TiPtS4 (No. 10); DFT-LDA; volume: 17.5 Å³ per atom
beta-Y2Si2O7 (C2/m); GGA-PBEsol; volume: 13.0 Å³ per atom [experiment: volume = 12.92 Å³/atom (280 K, diffraction)]
ordered Hf0.5Ti0.5O2 (No. 115); PW91; volume: 10.7 Å³ per atom
rutile germania (No. 136), pressurized to 3 GPa; MACE-MPA-0 (machine-learned potential); volume: 9.6 Å³ per atom [experiment: GeO2 (P42/mnm) at ambient pressure: volume = 9.22 Å³/atom (diffraction)]
Ga6AlN7 (No. 12), (100) biaxial strain, ε = +1%; GFN1-xTB (tight binding) (remark: doubtful: it relaxed to a cell whose proportions differ from the given one's by over 8%); volume: 11.5 Å³ per atom
Mg4H2O5 (No. 164), +1.5% strain applied along the [1-100] axis; PBE+D3(BJ); volume: 8.7 Å³ per atom
CdHgSTe (No. 156), (0001) biaxial strain, ε = -2%; Stillinger-Weber (force field); volume: 28.4 Å³ per atom
ordered Rb0.5K0.5Au (No. 225), pressurized to 1 GPa; optB88-vdW; volume: 29.4 Å³ per atom